First-principles data

HSE06 run on CaAl4O7 (C2/c) finished: ΔEf = -3.17 eV atom⁻¹ [lab value: formation enthalpy -4023 kJ/mol (monoclinic)]
RPA run on Sc5Si3 (P63/mcm), on the r2SCAN structure finished: ΔEf = -0.77 eV atom⁻¹ [lab value: formation enthalpy -719.1 kJ/mol (solute-solvent drop calorimetry at 1473 K)]
r2SCAN run on rock-salt lanthanum phosphide finished: ΔEf = -1.82 eV atom⁻¹ [lab value: formation enthalpy -72.2 kcal/mol (NaCl type)]
optB86b-vdW run on ammonium dihydrogen arsenate (I-42d) finished: ΔEf = -0.92 eV atom⁻¹ [lab value: formation enthalpy -1064.1 kJ/mol (single crystal, 298.15 K)]